Computed values

Crystal & Space group & Case & Method & Remark & Result & expt. \\
\hline
V3Te2 & I4/mmm, no. 139 & two-dimensional (2D) nanosheet, N = 3 layers & r2SCAN+D3(BJ) & - & DOS near E_F (about ±0.2 eV) 0.704 states/eV per atom & - \\
Pd13Au3 & Amm2, no. 38 & Li on the Pd site (Li_Pd) (site 1 of 7), 1 out of 26 & DFT (PBEsol) & - & DOS near E_F (about ±0.4 eV) 1.393 states/eV per atom & - \\
TiS2 & I4_1/amd, no. 141 & Se on the S site (Se_S), 1 out of 32 & HSE06 hybrid DFT & doubtful: the cells may differ in a second way, such as a distortion that only some of them made, so their differences needn't come from the stated change & substitutional energy 0.24 eV & - \\
NiCu2O4 & Fddd, no. 70 & - & HISS & - & largest local magnetic moment (spin contribution) 2.089 Bohr magnetons & - \\
wolframite-type GaTaO4 & P2/c, no. 13 & Ir on the Ga site (Ir_Ga), x_Ir = 12.5% & DD-r2SCANH+SOC & - & calculated largest spacing between adjacent energy levels near the Fermi level 3.849 eV; calculated gap between the highest occupied and lowest unoccupied levels 3.849 eV & undoped GaTaO4 (P2/c): band gap = 4.61 eV (powder, diffuse reflectance) \\
ordered Ga0.875Al0.125As & R3, no. 146 & Ti on the Ga site (Ti_Ga) (site 3 of 3), 1 out of 14 & DFT (PBEsol) & - & total spin moment m_s of the cell 0.926 Bohr magnetons; largest local magnetic moment (spin contribution) 0.580 Bohr magnetons & - \\
Sc6RhAs2 & P31m, no. 157 & Ti on the Sc site (Ti_Sc) (12-fold site), 1 out of 18 & MS-PBEl & doubtful: it includes the strain energy of another functional's geometry & substitutional energy 0.14 eV & - \\
ordered In0.75Ga0.25P0.25Sb0.75 & R3m, no. 160 & neutral Ga self-interstitial (Ga_i), 32-site supercell, all Δμ = 0 relative to the elemental phases & HSE06 hybrid DFT & doubtful: it includes the strain energy of another functional's geometry & E_form 1.72 eV & - \\